Simulation summary

| Formula | Space group | Case | lab value | Theory | Remark | Total (electronic + ionic) dielectric constant |
|---|---|---|---|---|---|---|
| zinc metavanadate | No. 38 | (001) in-plane biaxial strain of +2% | unstrained ZnV2O6 (C2/m): static permittivity = 14.6 (polycrystal, microwave dielectric measurement) | r2SCAN meta-GGA | - | 16.1 |
| gamma-trigermanium tetranitride | - | - | Ge3N4 (amorphous): static permittivity = 8 (CVD film) | r2SCAN meta-GGA | - | 14.8 |
| ordered Mg0.5Hg0.5S | No. 166 | - | - | r2SCAN meta-GGA | - | 8.1 |
| FrInS2 | C2/c | - | - | GGA-PBEsol | - | 9.5 |
| Cs2NaAlBr6 | No. 225 | - | - | r2SCAN+D3(BJ)-ATM | - | 7.1 |
| Rb2LiRhBr6 | No. 164 | uniaxial [11-20] strain of +3% | - | GGA-PBEsol | - | 8.8 |
| NaLi3Cu4S4 | C2/m | - | - | GGA-PBEsol | doubtful | 27.6 |
| Be3MgSeTe3 | No. 160 | - | - | r2SCAN meta-GGA | - | 8.7 |
| cadmium indium selenide | No. 121 | - | - | GGA-PBEsol | doubtful | 11.9 |
| ordered Hg0.2Zn0.8S | No. 119 | - | - | r2SCAN meta-GGA | - | 11.9 |
| Cd2Mg3ZnO6 | No. 1 | - | - | r2SCAN meta-GGA | - | 7.5 |
| MgGa2SiN4 | No. 121 | under 3 GPa | - | GGA-PBEsol | - | 9.4 |
| PbSi7C8 | No. 115 | - | - | GGA-PBEsol | doubtful | 11.9 |
| NaAgC2 | No. 123 | - | - | GGA-PBEsol | - | 6.3 |
| Na2YBiTe3Se | No. 6 | (010) in-plane biaxial strain of -1% | - | r2SCAN meta-GGA | - | 22.0 |
| CsKAuBi | No. 40 | - | - | r2SCAN+D3(BJ) | - | 12.4 |